- orthorhombic Ta4IrMg3 in Pmmm, No. 47: PBEsol (remark: doubtful: it relaxed to a cell whose proportions differ from the given one's by over 8%) calculated bandgap 0.00 eV
- rhombohedral Sc3FeS6 in R-3, No. 148, NM calculation: PBEsol a 10.21 angstrom, cell parameter along the c axis 12.58 angstrom, ρ_calc 3.364 g/cc, avg. NN distance rNN 2.348 angstrom
- C30H18 in P21/c, at 6 GPa: LDA me* 1.34 m0
- cubic Ag3SO4F in P-43m, No. 215, ε_biax = -1.2% in the (001) plane: LDA calculated bandgap 0.51 eV
- hexagonal Ba2TlPCl2 in P-6m2, No. 187, ε_biax = +1.5% in the (0001) plane: r²SCAN ΔE vs. the undeformed cell 2.484 meV/atom, average in-plane stress (tensile positive) 0.847 GPa
- orthorhombic WMo3S2Te6 in Imm2, No. 44, ε_biax = +0.5% in the (010) plane: MS2 me* 0.59 m0
- NbCu2CoAl2 in Pmma, -1% uniaxial strain along [010]: r2SCAN+rVV10 calculated bandgap 0.00 eV
- trigonal FrCu3S2 in P-3m1, No. 164: vdW-DF2 (remark: doubtful: it relaxed to a cell whose proportions differ from the given one's by over 8%) me* 0.60 m0
- hexagonal W2TiTe6 in P-6m2, No. 187: rVV10 (remark: without LO-TO splitting) ω_max(Γ) 269 1/cm
- rhombohedral La2SnI2 in R-3m, No. 166: TPSS (remark: doubtful: the gap is so narrow that the bands may be inverted) me* 0.29 m0
- trigonal Ta4Nb5 in P-3m1, No. 164: HSE06 heat of formation 0.00 eV/atom
- orthorhombic La3Mg5ScGa6 in F222, No. 22, constrained to the La3Y5ScGa6 lattice: PBEsol DOS within ~0.4 eV of EF 0.635 states/eV per atom
- hexagonal FeIrAs in P-62m, No. 189, constrained to the FeCoAs lattice: PBEsol+SOC total magnetic moment per atom 0.68 μB per atom
- Ag2ScAsSe4 in Imma: PET-MAD-S 1.6 (machine-learned potential) G_VRH 24.48 GPa, Hill Young's modulus EH 65.76 GPa, Poisson's ratio (Hill) 0.343, vL (polycrystal) 4.065 km/s, S-wave velocity of the polycrystalline material 1.988 km/s, Debye temperature from elastic constants 237.9 K
- MgZn6S6Se in R3m, +2% biaxial strain in the (0001) plane: r²SCAN perpendicular strain ε⊥ along the (0001) normal -1.224 %
- tetragonal SrAu4In2 in I4/mmm, No. 139: HSE06 DOS within ~0.2 eV of EF 0.263 states/eV per atom
- rhombohedral Ba2SbBr in R-3m, No. 166: PBEsol bulk modulus 23 GPa
- tetragonal MnCo5Ga4 in P4/mmm, No. 123: PBEsol single-crystal elastic constant C13 174.0 GPa, single-crystal elastic constant C33 261.4 GPa, single-crystal elastic constant C44 128.3 GPa, maximum atom-resolved spin moment 2.783 Bohr magnetons, Poisson's ratio (Hill) 0.313, vL (polycrystal) 5.867 km/s
- CSi7 in P-4m2: r²SCAN DOS within ~0.2 eV of EF 0.025 states/eV per atom, G_VRH 78.09 GPa, Hill Young's modulus EH 189.8 GPa, single-crystal elastic constant C11 215.8 GPa, single-crystal elastic constant C12 43.94 GPa, single-crystal elastic constant C13 70.53 GPa
- orthorhombic TaWRhNi5 in Amm2, No. 38: MACE-MPA-0 (machine-learned potential) heat of formation -0.24 eV/atom
- tetragonal CoGe2 in I4/mcm, No. 140: PBEsol ρ_calc 8.347 g/cc, avg. NN distance rNN 2.481 angstrom, a 5.693 angstrom, cell parameter along the c axis 5.013 angstrom, average Co-site bond length (10 nearest neighbors) 2.486 angstrom [experiment: CoGe2 (face-centered orthorhombic): density = 7.5 g/cm³]
- monoclinic C4H2N4S4 in C2/c, No. 15, at a pressure of 4.5 GPa: HSE06+D3 a 8.980 angstrom, b-axis length 4.538 angstrom, cell parameter along the c axis 16.83 angstrom, ρ_calc 2.307 g/cc, avg. NN distance rNN 1.356 angstrom, shortest H–X distance (X in the first shell) 1.081 angstrom [experiment: C4H2N4S4 (C2/c): a = 9.706, b = 4.898, c = 18.008 Å (single crystal, 291 K, single-crystal X-ray diffraction, on the paper's own axes)]
- Zn4PbTe5 in R-3m: PBEsol DOS within ~0.2 eV of EF 0.329 states/eV per atom
- tetragonal V2AuAl in I4/mmm, No. 139: PBEsol+DMFT calculated bandgap 0.00 eV
- rhombohedral MgInAsSe in R3m, No. 160: SevenNet-0 (machine-learned potential) bulk modulus 41 GPa
- trigonal Ta2TiSi2C5 in P3m1, No. 156, at a pressure of 5 GPa: r²SCAN DOS within ~0.2 eV of EF 0.302 states/eV per atom
- trigonal SnMn3STe3 in P3m1, No. 156: HSE06 total magnetic moment per atom 1.88 μB per atom
- tetragonal BeGa2Te4 in I-4, No. 82, ε_biax = +2% in the (001) plane: PBEsol ΔE vs. the undeformed cell 4.163 meV/atom, average in-plane stress (tensile positive) 1.244 GPa
- tetragonal Ti4MnAu3 in P4/mmm, No. 123: v2-sregTM (remark: doubtful) total magnetic moment per atom 0.23 μB per atom
- trigonal Fe9Al2Si in P-3m1, No. 164: MACE-MPA-0 (machine-learned potential) single-crystal elastic constant C44 46.73 GPa, Poisson's ratio (Hill) 0.375, vL (polycrystal) 5.834 km/s, S-wave velocity of the polycrystalline material 2.608 km/s, Debye temperature from elastic constants 386.4 K
- tetragonal TaMnNiRh in I-4m2, No. 119, uniaxial [001] strain of +0.75%: PBEsol a 3.723 angstrom, cell parameter along the c axis 7.607 angstrom, ρ_calc 12.52 g/cc, avg. NN distance rNN 2.633 angstrom, shortest Rh–X distance (X in the first shell) 2.633 angstrom, distance from Rh to its farthest first-shell neighbor 2.661 angstrom
- cubic Ti4Co3IrSb4 in P-43m, No. 215: evGW0@r2SCAN strong-absorption onset (α = 10 μm⁻¹) 2.462 eV, optical reflectivity at a wavelength of 589 nm 44.14 %, optical constant n at 589 nm 4.958, k at 589 nm 0.045, optical constant n at 193 nm 2.053, k at 193 nm 2.470